First-principles data

1. Tl3AuO6 in P-1: r2SCANh energy of formation -0.6 eV/atom
2. RhY6S5 in C2/m: r2SCAN energy of formation -2.0 eV/atom
3. ordered Mg0.6Hg0.4Se in I-4m2: HSE06 energy of formation -1.0 eV/atom
4. HgSb2 in I4122: r2SCAN+rVV10 energy of formation 0.1 eV/atom
5. IrPTe in Pbca: HSE06+D3 energy of formation -0.7 eV/atom
6. LiMnHfSe4 in Imma: r2SCAN energy of formation -1.2 eV/atom
7. Cd2AgF5 in Cmcm: r2SCAN0 energy of formation -2.2 eV/atom
8. NiGeS in Pca21: r2SCAN energy of formation -0.4 eV/atom
9. orthorhombic antiperovskite Ba3GeO: r2SCAN energy of formation -1.5 eV/atom
10. InMgF5 in C2/c: r2SCAN energy of formation -3.2 eV/atom
11. Sn2AgNa3O6 in C2/m: r2SCANh energy of formation -1.7 eV/atom
12. Bi2SrO6 in P-31m: r2SCAN+rVV10 energy of formation -1.5 eV/atom
13. WGeAs in C2/m: r2SCAN energy of formation 0.0 eV/atom
14. Al2SiSe in I-42d: rev-vdW-DF2 energy of formation -0.3 eV/atom
15. Tc2LaSi2 in Imma: r2SCAN energy of formation -0.6 eV/atom
16. MoCoB2 in Pnma: r2SCAN energy of formation -0.4 eV/atom
17. cadmium polonide in F-43m: r2SCAN energy of formation -0.4 eV/atom
18. KMoO5PCl in P4/nmm: r2SCAN+U energy of formation -2.2 eV/atom
19. InAg2Mg in Fm-3m: r2SCAN energy of formation -0.2 eV/atom
20. rhombohedral lanthanum aluminium oxide: r2SCAN+rVV10 energy of formation -3.7 eV/atom; vs measured: formation enthalpy -1801.6 kJ/mol (perovskite, 298 K)
21. PaMn3O6 in P1: r2SCAN energy of formation -2.6 eV/atom
22. CdAg6Li in C2/m: r2SCAN energy of formation -0.1 eV/atom
23. L12 Rh3Sc: r2SCAN energy of formation -0.6 eV/atom; vs measured: formation enthalpy -206.8 kJ/mol, or -0.5358 eV/atom (powder, direct synthesis calorimetry)
24. CrGdF6 in R-3: r2SCAN+U energy of formation -3.7 eV/atom
25. aluminium oxide hydroxide in Pmn21: r2SCAN energy of formation -2.5 eV/atom; vs measured: AlO(OH) (boehmite, Cmcm): formation enthalpy -1000 kJ/mol (298 K)
26. ZnTi2Ge3 in Amm2: PBEsol energy of formation -0.5 eV/atom
27. SnAu4Ag5 in P-1: r2SCAN energy of formation -0.1 eV/atom
28. SnTi9O20 in C2/m: r2SCAN energy of formation -3.2 eV/atom
29. NaAs in P21/c: r2SCAN+rVV10 energy of formation -0.5 eV/atom; vs measured: NaAs (P212121): formation enthalpy -96.2 kJ/mol (single crystal, 298.15 K)
30. Al3IrY3Ge2 in P-62m: r2SCAN energy of formation -1.0 eV/atom
31. Pt2NiTa in Pmmn: r2SCAN energy of formation -0.7 eV/atom
32. Sr2TmNbO6 in Imm2: r2SCAN energy of formation -3.4 eV/atom